ZrTa3AlC5 in R3m (-0.75% axial strain in the [0001] direction) was studied in LDA, where its volume per atom equals 10.8 Å³ per atom. Within GGA-PBEsol, Sn3PbGe4Si4 in Cm (+1% axial strain in the [010] direction) is found to have a volume per atom of 25.9 Å³ per atom. Within GGA-PBE, Ta3TiC4 in Cmmm is found to have a volume per atom of 10.8 Å³ per atom. hexagonal close-packed lutecium was studied in r²SCAN+SOC, where its volume per atom equals 29.1 Å³ per atom. Experimentally, it has a volume of 29.50 Å³/atom (diffraction). ScTlSe2 in R-3m was studied in PET-OMat-S (machine-learned potential), where its volume per atom equals 26.6 Å³ per atom. Ga8P5As3 in Pm was studied in SevenNet-l3i5 (machine-learned potential), where its volume per atom equals 21.8 Å³ per atom. Within RPBE, W5Ni in Cmmm (at a pressure of 7.5 GPa) is found to have a volume per atom of 15.3 Å³ per atom. Within SevenNet-l3i5 (machine-learned potential), Sb2MnFeO6 in R3 is found to have a volume per atom of 13.2 Å³ per atom. β-NaFeO2-type magnesium silicon nitride was studied in MACE-MPA-0+D3(BJ) (machine-learned potential), where its volume per atom equals 10.6 Å³ per atom. Al2AsSb in P3m1 (-3% (0001) biaxial strain) was studied in WC, where its volume per atom equals 24.8 Å³ per atom. BaZnVO4 in I4mm (at a pressure of 10 GPa) was studied in PET-OMat-S (machine-learned potential), where its volume per atom equals 13.5 Å³ per atom. ZrSi3C2Ge2 in R3m (at a pressure of 10 GPa) was studied in GGA-PBE, where its volume per atom equals 14.2 Å³ per atom. Within MACE-MPA-0+D3(BJ) (machine-learned potential), CaAl2ZrO6 in P4/mmm is found to have a volume per atom of 9.8 Å³ per atom. LiPt4Au2Cd in Pmmm (+1.2% (001) biaxial strain) was studied in PET-MAD-S 1.6 (machine-learned potential), where its volume per atom equals 16.1 Å³ per atom. Within SevenNet-0 (machine-learned potential), SrMg2CO in P3m1 (-1.6% (10-10) biaxial strain) is found to have a volume per atom of 15.6 Å³ per atom. Hf3TiO8 in P-4m2 was studied in GGA-PBEsol, where its volume per atom equals 10.5 Å³ per atom. Within SevenNet-0 (machine-learned potential), lithium orthoarsenate in I4/mmm is found to have a volume per atom of 8.8 Å³ per atom. zirconium disilicide in Fddd (-1.5% (001) biaxial strain) was studied in GGA-PBEsol, where its volume per atom equals 15.8 Å³ per atom. Experiment gives unstrained ZrSi2 (Cmcm) a volume of 16.79 Å³/atom (diffraction). Within MACE-MPA-0 (machine-learned potential), hexagonal lithium iodate is found to have a volume per atom of 13.9 Å³ per atom. In the lab, it shows a volume of 13.44 Å³/atom (diffraction). Within PET-OMAD-S (machine-learned potential), Pb4SnSe5 in I4/mmm is found to have a volume per atom of 28.0 Å³ per atom. TaW2N3 in C2/m (at a pressure of 7.5 GPa) was studied in PET-MAD-S 1.6 (machine-learned potential), where its volume per atom equals 10.3 Å³ per atom. SnGeSi2O8 in Pmmm was studied in MACE-MPA-0 (machine-learned potential), where its volume per atom equals 9.6 Å³ per atom. Within GGA-PBE, CdZnO2 in P3m1 is found to have a volume per atom of 14.6 Å³ per atom. NbSi4C5 in I-4m2 was studied in SevenNet-0 (machine-learned potential), where its volume per atom equals 11.2 Å³ per atom. SnBeS2 in Cm was studied in MACE-MPA-0+D3(BJ) (machine-learned potential), where its volume per atom equals 19.9 Å³ per atom. CsLiCdF4 in P4/mmm was studied in r²SCAN+rVV10, where its volume per atom equals 19.2 Å³ per atom. Within vdW-DF-cx, TaMo3S7Te in Cm is found to have a volume per atom of 19.0 Å³ per atom. Within r²SCAN, Sn7Ge2Si7 in P3m1 (at a pressure of 2 GPa) is found to have a volume per atom of 25.7 Å³ per atom. β-Sn3N4 in P63/m was studied in PET-OMat-S (machine-learned potential), where its volume per atom equals 17.1 Å³ per atom. Sr2TiRuO6 in P4/mmm (-1.5% axial strain in the [100] direction) was studied in SevenNet-l3i5 (machine-learned potential), where its volume per atom equals 12.3 Å³ per atom. Within LDA, CuTe in P63/mmc is found to have a volume per atom of 19.7 Å³ per atom. Measurements on CuTe (Pmmn) find a volume of 22.45 Å³/atom (diffraction). BST 50/50 in P4/mmm (+2.4% (100) biaxial strain) was studied in revPBE, where its volume per atom equals 13.2 Å³ per atom.